## MnS2 [P-3m1], +1.2% biaxial strain in the (0001) plane
DFT-LDA results
V/N: 15 Å^3/atom
experiment: unstrained MnS2 (Pa-3): volume = 18.76 Å³/atom (diffraction)

## Ti3NiS6 [R-3], -1.5% axial strain in the [1-100] direction
r2SCAN meta-GGA results
density of electronic states g(E) within roughly 0.2 eV on either side of the Fermi level: 0.342 states/eV per atom
ΔE vs. the undeformed cell: 2.038 meV per atom
uniaxial normal stress (compression negative): -2.397 GPa

## TiWAl10 [P312], (0001) plane strained biaxially by +1.5%, remaining dimensions unchanged
rVV10 results
remark: doubtful
net magnetization: 0.0 μB/atom

## CuGaP2Se6 [P-31c]
GW (G0W0@HSE06) results
calculated minimum direct energy gap: 1.369 eV

## NaLiTa2S4 [P-3m1]
DFT (PBEsol) results
remark: without LO-TO splitting
ω_max(Γ): 436 cm-1

## RuPd3Ir2Si3 [Cm]
PET-OMat-S (machine-learned potential) results
V/N: 14 Å^3/atom

## Ca2AsH [P4/nmm], on the lattice of Ca2SbH
HSE06 hybrid DFT results
calculated VBM–CBM gap: 1.5 eV

## digadolinium carbide [R-3m], -2% axial strain in the [0001] direction
HSE06 hybrid DFT results
V/N: 24 Å^3/atom

## ZrCo7 [P-6m2]
DFT (PBEsol) results
remark: without LO-TO splitting
ω_max(Γ): 293 cm-1

## NbVBr6 [Fm-3m], at a pressure of 2 GPa
r2SCAN meta-GGA results
density of electronic states g(E) within roughly 0.2 eV on either side of the Fermi level: 0.506 states/eV per atom
DOS spin polarization near E_F: -95.68 %
largest on-site spin moment: 2.529 μ_B

## RhAgPtAl5 [P3m1]
PBEsol+DMFT results
calculated VBM–CBM gap: 0.0 eV

## CaBiTe2Br [C2/m]
MACE-MPA-0 (machine-learned potential) results
lowest optical-branch frequency at the BZ center (negative for an imaginary mode): 18.95 cm-1

## C2H2Cl4 [P21/c]
HSE06+BSE results
binding energy E_b of the lowest-energy direct exciton: 2.252 eV
lowest bright exciton energy: 4.610 eV
n at 589 nm including e–h interaction: 1.832

## NiAu3In [I4mm], (100) biaxial strain, ε = +1%
r2SCAN meta-GGA results
cell length c: 17.43 Å
theoretical density: 14.98 g/cm^3
mean nearest-neighbour (NN) spacing: 2.755 Å
shortest Au–neighbor distance in the first coordination shell: 2.636 Å
maximum distance from Au to its first-shell neighbors: 3.330 Å
(100) out-of-plane strain: -1.767 %

## Rb2NbBr2I4 [I4/mmm]
WC results
remark: doubtful: it includes the strain energy of another functional's geometry
formation energy per atom: -1.2 eV per atom

## Rb2PdSSe [C2/m], ordered C2/m structure with 50% unlike-atom pairs
DFT (PBEsol) results
remark: doubtful
directional harmonic mean hole mass ⟨1/m_h*⟩⁻¹: 1.439 m0